Simulation summary

## dipotassium trisulfide (K2S3) (Cmc2_1), +3% biaxial strain in the (001) plane
DFT (PBEsol) results
static dielectric constant: 8

## 4H-carborundum, at 9 GPa
DFT (PBEsol) results
static dielectric constant: 10
lab value: SiC (4H, P63mc) at ambient pressure: static permittivity = 9.7 (300 K)

## α-CsCl (Pm-3m), +1.5% biaxial strain in the (001) plane, other dimensions held
DFT-LDA results
static dielectric constant: 8
lab value: unstrained CsCl (Pm-3m): static permittivity = 7.2

## zinc-blende ZnS (F-43m), +1.2% biaxial strain in the (001) plane
DFT (PBE) results
static dielectric constant: 10
lab value: unstrained ZnS (cubic (-43m), F-43m): static permittivity = 8.37

## CuAu-ordered GaAlAs2 (P-4m2)
DFT-LDA results
remark: doubtful
static dielectric constant: 13

## Sc3InN4 (Pmmm), +4.5% shear strain between [100] and [010]
DFT (PBE) results
remark: doubtful
static dielectric constant: 60

## germanium(IV) oxide (GeO2) (P4_2/mnm), on the lattice of TiO2
DFT (PBEsol) results
remark: doubtful
static dielectric constant: 22
lab value: unstrained GeO2 (P42/mnm): static permittivity = 14.5 (single crystal, in the basal plane, infrared reflectance)

## antifluorite dirubidium selenide (Fm-3m)
DFT (PBE) results
static dielectric constant: 6

## CaMg2AsBi (P3m1)
DFT (PBEsol) results
remark: doubtful
static dielectric constant: 19

## Ga3AlN4 (Amm2), +1% uniaxial strain along [010]
DFT (PBEsol) results
static dielectric constant: 10

## InAlO3 (P6_3/mmc), -1% uniaxial strain along [0001]
DFT (PBEsol) results
static dielectric constant: 10

## InAl5As6 (Pmm2)
DFT (PBEsol) results
remark: doubtful
static dielectric constant: 12